First-principles data

r2SCAN run on Al4P3As (P-4m2, No. 115), +1.6% strain applied along the [100] axis finished: energy difference ΔE with respect to the unstrained lattice = 2.174 meV per atom, σ (uniaxial, tension positive) = 2.061 GPa
MACE-MPA-0 (machine-learned potential) run on NiRhHg3Mg (C2/m, No. 12) (remark: without LO-TO splitting) finished: ω_max(Γ) = 263 cm⁻¹
PBEsol run on Cs2Na2OIBr (I4mm) finished: cell volume per atom = 32 Å^3/atom
r2SCAN run on YNi2Ga2C (P4/mmm) finished: minimum optical phonon frequency ω_min at the Γ point (imaginary modes negative) = 73.74 cm⁻¹
PBEsol run on barium metaantimonate (P4/mmm, No. 123), -1% (001) biaxial strain finished: minimum optical phonon frequency ω_min at the Γ point (imaginary modes negative) = 112.5 cm⁻¹
LDA run on tritin tetraoxide (P2_1/c, No. 14) finished: calculated E_gap = 1.8 eV; vs expt.: Sn3O4 (P21/c): band gap = 2.46 eV (powder, nanostructure, UV-vis diffuse reflectance)
r2SCAN run on bromellite (beryllia), +1% (10-10) biaxial strain finished: c-axis length = 4.414 Å, ρ = 2.986 g/cc, average nearest-neighbor distance = 1.644 Å, shortest Be–neighbor distance in the first coordination shell = 1.644 Å, longest Be bond length in the first coordination shell = 1.665 Å, ε_zz (z normal to the (10-10) plane) = -0.448 %; vs expt.: unstrained BeO (P63mc): density = 3000 kg/m³ (300 K); unstrained BeO (bromellite, wurtzite type, P63mc): a = 2.69, c = 4.34 Å
PBEsol run on β-HfMo2O8 (C2/c), +2% biaxial strain in the (001) plane finished: minimum optical phonon frequency ω_min at the Γ point (imaginary modes negative) = 66.62 cm⁻¹, relative permittivity ε_r (electronic contribution, averaged over directions) = 4.783, polarization-averaged long-wavelength refractive index = 2.187
SevenNet-l3i5 (machine-learned potential) run on AgSrO2 (P4/mmm, No. 123), +1.6% strain applied along the [001] axis finished: energy difference ΔE with respect to the unstrained lattice = 1.444 meV per atom, σ (uniaxial, tension positive) = 1.846 GPa
r2SCAN+D3(BJ) run on tetraarsenic triselenide (R-3m, No. 166) finished: minimum optical phonon frequency ω_min at the Γ point (imaginary modes negative) = 25.17 cm⁻¹
r2SCAN run on Zn2Sr (P6/mmm, No. 191) finished: enthalpy of formation = -0.2 eV atom⁻¹
PBEsol+U+D3(BJ) run on BiZn2SbO6 (R-3, No. 148) finished: bulk modulus K = 146 GPa
PBEsol run on Ge3Si11 (I-4m2, No. 119) (remark: doubtful) finished: effective mass of electrons = 0.27 m0
PBEsol run on B7P2As3Sb2 (R3m, No. 160), (11-20) in-plane biaxial strain of +3.6%, no out-of-plane cell relaxation (remark: doubtful: two programs disagree under PBEsol) finished: energy difference ΔE with respect to the unstrained lattice = 37.41 meV per atom
WC run on NiPt2Ti (P4/mmm, No. 123), with the lattice vectors of ZrPt2Ni finished: net magnetization = 0.0 Bohr magnetons per atom
PBEsol run on AcLi2NaP2 (P-3m1, No. 164) finished: m_h* (harmonic average over directions) = 0.440 m0, G_VRH = 42.23 GPa, E_VRH = 100.0 GPa, C11 = 113.2 GPa, C12 = 25.45 GPa
HSE06 run on GaIn5As3PSb2 (P1, No. 1) finished: calculated E_gap = 0.3 eV
MACE-MPA-0 (machine-learned potential) run on GaZr5 (P4/mmm, No. 123) finished: C44 = 49.98 GPa, isotropic Poisson ratio (VRH) = 0.385, v_L (polycrystal) = 4.369 km s⁻¹, polycrystalline shear wave velocity = 1.886 km s⁻¹, Debye characteristic temperature from elastic data = 226.9 K
HSE06 run on NaBa2O6I (Fm-3m) finished: calculated minimum direct energy gap = 4.559 eV
rVV10 run on HgB2C8P8 (P-3m1, No. 164) (remark: without LO-TO splitting) finished: ω_max(Γ) = 1383 cm⁻¹
PET-OMat-S (machine-learned potential) run on GaV2C (P6_3/mmc, No. 194), +1.2% strain applied along the [11-20] axis (remark: without LO-TO splitting) finished: ω_max(Γ) = 683 cm⁻¹
PBEsol run on MgZnSn (P63mc) finished: cell volume per atom = 21 Å^3/atom
HSE06 run on TiZr5N6 (P-3m1, No. 164) finished: calculated E_gap = 0.0 eV
PET-OMat-S (machine-learned potential) run on B3As2Bi (P3m1, No. 156) finished: enthalpy of formation = 0.4 eV atom⁻¹